DFT results

Ge2Si3 (space group Cm, monoclinic), B(Si) center (site 3 of 6), 1 in every 18 substituted
functional: DFT-PBE
theoretical widest gap in the density of states around E_F: 0.466 eV
theoretical gap between the highest occupied and lowest unoccupied levels: 0.000 eV

ZrSiO4 (space group I41/amd)
functional: HSE06@PBE
theoretical widest gap in the density of states around E_F: 6.976 eV
theoretical gap between the highest occupied and lowest unoccupied levels: 6.976 eV
experiment: band gap 7.1 eV (estimate from synchrotron-excited luminescence spectra)

4H-tin diselenide, biaxially strained by -3% in the (0001) plane
functional: B3LYP
theoretical widest gap in the density of states around E_F: 1.252 eV
theoretical gap between the highest occupied and lowest unoccupied levels: 1.252 eV
experiment: unstrained SnSe2 (1T layered hexagonal (trigonal), P-3m1): band gap 1.21 eV (77.6 K, scanning tunneling spectroscopy)

Al2SSe, 2D sheet
functional: HSE03
theoretical widest gap in the density of states around E_F: 2.630 eV
theoretical gap between the highest occupied and lowest unoccupied levels: 2.630 eV

GeHfO8Sn2 (space group Immm, orthorhombic)
functional: DFT-PBEsol
theoretical widest gap in the density of states around E_F: 1.271 eV
theoretical gap between the highest occupied and lowest unoccupied levels: 1.271 eV

SnGe3TeSe3 (space group Pm)
functional: PBE+rVV10L
theoretical widest gap in the density of states around E_F: 0.575 eV
theoretical gap between the highest occupied and lowest unoccupied levels: 0.575 eV

MnS (manganese(II) sulfide) (space group R-3m, rhombohedral), Sb(Mn) center, 1 in every 14 substituted
functional: r2SCAN+rVV10
theoretical widest gap in the density of states around E_F: 1.002 eV
theoretical gap between the highest occupied and lowest unoccupied levels: 0.000 eV

CdPtF6 (space group R-3)
functional: DFT (LDA)
theoretical widest gap in the density of states around E_F: 1.906 eV
theoretical gap between the highest occupied and lowest unoccupied levels: 1.906 eV